{"formula": "Cr2MoVO6", "sg": "R3", "case": "neutral Cr monovacancy (site 1 of 2), 40-atom cell, from the pure elements", "xc": "hybrid DFT (HSE06)", "remark": "doubtful: it includes the strain energy of another functional's geometry", "defect formation energy [eV]": 3.14}
{"formula": "(001)-oriented scheelite-type ScVO4 surface", "sg": "I41/a", "case": "5.3 Å film", "xc": "r2SCAN+D3(BJ)-ATM", "calculated smallest direct gap [eV]": 3.334, "expt.": "bulk ScVO4 (I41/amd): optical gap 3.49 eV (77 K, lowest band of the luminescence excitation spectrum)"}
{"formula": "NbAuAl", "sg": "I4mm", "case": "neutral Au vacancy, 27-atom cell", "xc": "TM", "density of states within about 0.4 eV of the Fermi level [states/eV per atom]": 0.486}
{"formula": "(111)-oriented Cs2PoI6 surface", "sg": "Fm-3m", "case": "13.5 Å film", "xc": "r2SCAN+rVV10", "ionization energy [eV]": 6.02}
{"formula": "Cu3P", "sg": "P63cm", "xc": "HISS", "density of states within about 0.4 eV of the Fermi level [states/eV per atom]": 0.061}
{"formula": "(110)-oriented Mg5Rh4Pd surface", "sg": "P4/mmm", "case": "4.4 Å film", "xc": "DFT (PBEsol)", "density of states within about 0.2 eV of the Fermi level [states/eV per atom]": 1.299}
{"formula": "GeCr2VSe6", "sg": "R3", "case": "Ti incorporated on the Cr sublattice (site 2 of 2), 1 in 8", "xc": "DFT (r2SCAN)", "density of states within about 0.4 eV of the Fermi level [states/eV per atom]": 0.350, "spin polarisation near the Fermi level [%]": 44.87, "net spin moment of the cell [μB]": 27.97, "largest spin moment on one atom [μB]": 3.061}
{"formula": "ScRhAu2", "sg": "P4/mmm", "case": "neutral Au-on-Sc antisite, 32-atom cell", "xc": "DFT (r2SCAN)", "mean outward shift of the defect site's first shell of neighbours [Å]": 0.021, "largest shift of a host atom [Å]": 0.060}